LDA predicts that Mn5WHf4 [P4/mmm] has a magnetic moment per atom of 0.00 μ_B/atom.

r2SCAN predicts that Co3Si [Pm-3m] (ferromagnetic) has a magnetic moment per atom of 1.13 μ_B/atom.

PBEsol gives CuPrO3 [R-3c] (+1.12% shear, axes [11-20] and [0001]) a magnetic moment per atom of 0.30 μ_B/atom.

r2SCAN predicts that Ti3Co5 [P4/mmm] (remark: doubtful: two programs disagree under PBEsol) has a magnetic moment per atom of 0.73 μ_B/atom.

MGGAC gives VHf2S4Se2 [Cm] a magnetic moment per atom of 0.11 μ_B/atom.

mTASK predicts that Ag2SmGe2 [I4/mmm] (ε_biax = -1% in the (001) plane) has a magnetic moment per atom of 1.14 μ_B/atom.

Experiment gives unstrained BiUTe (P4/nmm) a saturation moment per atom of 0.7333 μB (single crystal, along c, 2 K, VSM magnetisation against field). PBEsol+SOC gives BiUTe [P4/nmm] ((001) plane strained biaxially by +3%, remaining dimensions unchanged) a magnetic moment per atom of 0.74 μ_B/atom.

r2SCAN predicts that AlMn4Hf3 [R-3m] has a magnetic moment per atom of 0.92 μ_B/atom.

optB86b-vdW gives Al2CuCo3 [P3m1] (at a pressure of 6 GPa) a magnetic moment per atom of 0.30 μ_B/atom.

rev-vdW-DF2 predicts that Sn2VSSe5 [P3m1] (lattice parameters set to TaSn2SSe5 values) has a magnetic moment per atom of 0.12 μ_B/atom.

r2SCAN gives Sn2CuCo9 [P-3m1] a magnetic moment per atom of 1.21 μ_B/atom.

mBEEF gives CuSiO3 [Pmma] (ε_biax = -2.4% in the (001) plane) (remark: not the ground state) a magnetic moment per atom of 0.20 μ_B/atom.

TPSS predicts that β-O [R-3m] has a magnetic moment per atom of 1.00 μ_B/atom.

LDA predicts that Heusler-type Mn3Si (+1% [111] uniaxial strain) has a magnetic moment per atom of 0.35 μ_B/atom.

MS-B86bl predicts that AlCoIrMn [P4/nmm] has a magnetic moment per atom of 1.08 μ_B/atom.

r2SCAN+rVV10 predicts that ReMoTiS6 [P3m1] (at a pressure of 2 GPa) has a magnetic moment per atom of 0.08 μ_B/atom.